Computed values

Ta2Nb5, (0001) film, about 13 Å thick ({111} on the underlying cubic axes), with Mo for the outermost Ta by MS-B86bl → computed band gap E_g 0.00 eV
monoclinic Ba2ThCu2S5(010) (C2/m, monoclinic), film thickness 6.1 Å by PBEsol → computed band gap E_g 0.33 eV; vs expt.: bulk Ba2ThCu2S5 (C2/m): band gap = 1.86 eV (single crystal, single-crystal optical measurement)
As2Se3 (Pnma) by HSE06 → computed band gap E_g 1.35 eV; vs expt.: As2Se3 (amorphous): optical gap = 1.76 eV (Tauc plot)
monoclinic Sc2InN3(010) (C2/c, monoclinic), film thickness 9.6 Å by GAM → computed band gap E_g 0.51 eV
orthorhombic ZrTa5Mo6(001) (Immm, orthorhombic), film thickness 20.4 Å by r2SCAN+D3(BJ)+SOC → computed band gap E_g 0.00 eV
tetragonal Ba3Ca(110) (P4/mmm, tetragonal), film thickness 16.9 Å by r2SCAN → computed band gap E_g 0.00 eV
rhombohedral Sc2Au4ZnGa (R-3m, rhombohedral) by PBEsol → computed band gap E_g 0.00 eV
cubic Ba2MgSeO6(110) (Fm-3m, cubic), film thickness 5.6 Å by HSE06 → computed band gap E_g 2.98 eV
tetragonal ZrCoBC(100) (P4/nmm, tetragonal), film thickness 8.4 Å by HSE06 → computed band gap E_g 0.00 eV
cubic MgScCuZn (F-43m, cubic) by r2SCAN → computed band gap E_g 0.00 eV
CaNiGe (P4/nmm) by LDA → computed band gap E_g 0.00 eV
orthorhombic SrScAgTe3 (Cmcm, orthorhombic) by mTASK → computed band gap E_g 1.38 eV
trigonal ScHfN(11-20) (P3m1, trigonal), film thickness 4.8 Å by HSE06 → computed band gap E_g 0.00 eV
tetragonal CaRh2Al2(100) (P4/nmm, tetragonal), film thickness 4.3 Å by PBEsol+DMFT → computed band gap E_g 0.00 eV
rhombohedral Ga5N2As2Sb (R3m, rhombohedral) by PBEsol → computed band gap E_g 0.00 eV
orthorhombic AgGaO2(010) (Pna21, orthorhombic), film thickness 7.1 Å by PBEsol → computed band gap E_g 0.78 eV; vs expt.: bulk AgGaO2 (β, cristobalite structure, Pna21): band gap = 2.18 eV
orthorhombic Ta3NbP4 (Imm2, orthorhombic) by HSEsol → computed band gap E_g 0.00 eV
trigonal Co2NiGa3(10-10) (P-3m1, trigonal), film thickness 7.0 Å by HSE06 → computed band gap E_g 0.00 eV
tetragonal BaPdCuSb2(100) (P4/nmm, tetragonal), film thickness 4.7 Å by HSE06 → computed band gap E_g 0.00 eV
FeCo4Pt (P6/mmm), (10-10) surface, 13.8 Å film by HSE06 → computed band gap E_g 0.00 eV
IrCu3Al6, slab cut parallel to the (11-20) plane, t ≈ 8 Å, outermost Al atoms replaced with Co by LDA → computed band gap E_g 0.00 eV
trigonal TiMo3Ga2C2(11-20) (P3m1, trigonal), film thickness 6.1 Å by r2SCAN → computed band gap E_g 0.00 eV
trigonal CsPbInCl6 (P312, trigonal) by HSE06 → computed band gap E_g 4.53 eV
WMoS3Se, isolated sheet by HSE06 → computed band gap E_g 2.06 eV
orthorhombic At (Cmce, orthorhombic) by r2SCAN+D3(BJ)-ATM → computed band gap E_g 0.77 eV
tetragonal HfTiAuCu (P4mm, tetragonal) by HSE06 → computed band gap E_g 0.00 eV
Ga3AlN4 (Cm), (010) surface, 7.9 Å film by LDA → computed band gap E_g 1.95 eV; vs expt.: Al0.25Ga0.75N (alloy, amorphous): optical gap = 4.1 eV (film, from transmission cutoff near 300 nm, UV-visible transmission)
hexagonal LaIrGe(11-20) (P63/mmc, hexagonal), film thickness 4.3 Å by HSE06 → computed band gap E_g 0.00 eV; vs expt.: bulk LaIrGe (tI12 (LaPtSi), I41md): band gap = 0 eV (a metal, no gap)
NiCuIn4, slab cut parallel to the (101) plane, parent-cubic {111} orientation, with a thickness of about 7 Å by r2SCAN → computed band gap E_g 0.00 eV
tetragonal In3Ga2Sb5 (I-4m2, tetragonal) by HSE06 → computed band gap E_g 0.32 eV
CoPt4Ni (P4/mmm), (110) surface, 5.7 Å film by PBEsol → computed band gap E_g 0.00 eV
monoclinic AlNbO4(001) (P2/c, monoclinic), film thickness 7.3 Å by HSE06 → computed band gap E_g 4.28 eV